Calculated properties

Calculations on Nb2WCrN4 (space group Amm2) (+2% biaxial strain in the (001) plane) with DFT-PBEsol yield a length of lattice vector a of 2.927 Å, a unit-cell parameter b of 5.705 Å, a c-axis lattice parameter of 9.780 Å, a density of 9.714 g/cm³, a mean nearest-neighbour distance of 2.158 Å and a shortest N nearest-neighbour distance of 2.147 Å.
Calculations on cubic Si7C (space group P-43m) (uniaxial strain ∥ [001]: +1%) with LAK yield a calculated bandgap energy of 0.00 eV.
With DFT-PBEsol, we obtain for monoclinic Ti3GeO8 (space group Cm) ((100) biaxial strain, ε = -1.5%) (remark: doubtful) an electron effective mass m* of 0.88 mₑ.
Calculations on trigonal NiCo2Si6 (space group P-3m1) with DFT-PBE yield a V/N of 12.9 A^3/atom.
Calculations on rhombohedral AsI3 (space group R-3) (under 4 GPa) with DFT (LDA) (remark: without LO-TO splitting) yield a maximum zone-center phonon frequency (no LO-TO splitting) of 217 1/cm. When AsI3 (R-3) at ambient pressure is measured, the highest zone-centre phonon is 216 cm⁻¹ (solid-state vibrational spectra).
With MACE-MPA-0 (machine-learned potential), we obtain for orthorhombic BaSrZr2O6 (space group Pmm2) (uniaxial strain ∥ [010]: -1%) a V/N of 15.1 A^3/atom.
With DFT-PBE, we obtain for orthorhombic NbRu3O8 (space group Cmmm) (under 4 GPa) a N(E) within ~0.4 eV of E_F of 0.523 states/eV per atom.
Calculations on tetragonal Sn2ZrTiO6 (space group P4mm) with DFT-PBE yield a directionally averaged hole effective mass (harmonic mean) of 0.541 mₑ.
With MACE-MPA-0 (machine-learned potential), we obtain for tetragonal Hg2Sn2SeTe3 (space group P4/mmm) a V/N of 29.8 A^3/atom.
With HSE06@PBE, we obtain for farringtonite Mg3P2O8 (space group P21/c) (under +3% shear between [100] and [010]) a calculated bandgap energy of 6.91 eV.
Calculations on α-Ga with DFT-PBE yield a length of lattice vector a of 4.627 Å, a unit-cell parameter b of 7.759 Å, a c-axis lattice parameter of 4.576 Å, a density of 5.639 g/cm³, a mean nearest-neighbour distance of 2.541 Å and a shortest Ga nearest-neighbour distance of 2.541 Å. Experimentally, Ga (Cmce) has a = 4.52 Å (A11, 293 K, on the paper's own axes) and a density of 5.904 g/cm³ (near STP).
With DFT-r2SCAN, we obtain for hexagonal TiMoN2 (space group P-6m2) (under 6 GPa) a V/N of 9.7 A^3/atom.
Calculations on cubic HgTe (space group F-43m) (+1.6% strain along [110], no Poisson relaxation) with DFT (LDA) yield a min. optical phonon freq. at Γ (imag. as negative) of 113.9 1/cm.
With DFT (LDA), we obtain for tetragonal SnOS (space group P4/nmm) a formation enthalpy of -0.78 eV/atom.
Calculations on tetragonal Sr3Hf2SnO9 (space group P4/mmm) with DFT-r2SCAN yield a density of 7.124 g/cm³, a mean nearest-neighbour distance of 2.210 Å, a length of lattice vector a of 4.099 Å, a c-axis lattice parameter of 12.24 Å and an average Hf-site bond length (6 nearest neighbors) of 2.049 Å.
Calculations on monoclinic Mo3ReS7Te (space group Cm) ((100) biaxial strain, ε = +2.25%) with revTPSS yield a N(E) within ~0.4 eV of E_F of 0.254 states/eV per atom.
With DFT-PBEsol, we obtain for orthorhombic In3GaN3As (space group Amm2) (under +4.5% shear between [001] and [100]) a mean nearest-neighbour distance of 2.119 Å, a shortest In nearest-neighbour distance of 2.183 Å and a largest In–ligand distance in the first coordination shell of 2.293 Å.
With DFT-PBEsol, we obtain for InBiS2 (space group P3m1) a calculated minimum direct band gap of 1.659 eV.
Calculations on Ta2Mo (space group P-3m1) with EAM (force field) yield a V/N of 17.1 A^3/atom.
With DFT-PBE, we obtain for orthorhombic ErCo6Al6 (space group Immm) a V/N of 13.5 A^3/atom.
Calculations on cubic Tl2ClBr (space group Fd-3m) with PET-OMAD-S (machine-learned potential) yield a B_0 of 22 GPa.
With PET-OMat-S+D3(BJ) (machine-learned potential), we obtain for KLuS2 (space group R-3m) (+1.5% biaxial strain in the (10-10) plane) an E(ε) − E(0) of 3.364 meV per atom and a mean in-plane normal stress in the tension-positive convention of 1.464 GPa.
Calculations on monoclinic Ti2SiO6 (space group C2) with DFT-PBE yield a V/N of 17.1 A^3/atom.
Calculations on a two-dimensional structure of BiTeCl (+1.6% uniaxial strain along the shortest lattice vector) with PBE+D3 (remark: doubtful) yield an electron affinity of 4.23 eV.